First-principles data

[PBEsol+SOC] orthorhombic Mg2GaGe (Amm2): electronic density of states near the Fermi level (within about 0.2 eV) = 0.215 states/eV per atom, average vF = 8.291 10⁵ m/s
[r2SCAN] SrTiO3 (R-3) (remark: without LO-TO splitting): highest optical phonon frequency at Γ = 702 cm⁻¹ [observed: SrTiO3 (cubic perovskite, Pm-3m): highest zone-centre phonon 544 cm⁻¹ (single crystal, 300 K, infrared ellipsometry)]
[rVV10] 1T-VTe2, biaxial ε∥ = -1.5%, (0001) plane: atomic volume = 26 Å³/atom [observed: unstrained VTe2 (C2/m): volume 24.47 Å³/atom (diffraction)]
[HISS] cubic Pd7Cd (Fm-3m), -2.4% [110] uniaxial strain: electronic density of states near the Fermi level (within about 0.2 eV) = 0.902 states/eV per atom, elastic strain energy = 0.976 meV/atom, uniaxial tensile stress (negative in compression) = -0.492 GPa
[HISS+SOC] Hf4AlSiC2 (P-6m2), on the lattice of Ti4AlSiC2: electronic density of states near the Fermi level (within about 0.2 eV) = 0.256 states/eV per atom
[LDA (VWN)] YTiB4 (P6/mmm): electronic density of states near the Fermi level (within about 0.2 eV) = 0.268 states/eV per atom
[rev-vdW-DF2] chalcopyrite AgAlSe2 (I-42d): theoretical direct band gap = 1.163 eV [observed: band gap 2.55 eV (chalcopyrite)]
[PBEsol] trigonal NaAgZnS2 (P3m1): ΔHf = -0.6 eV/atom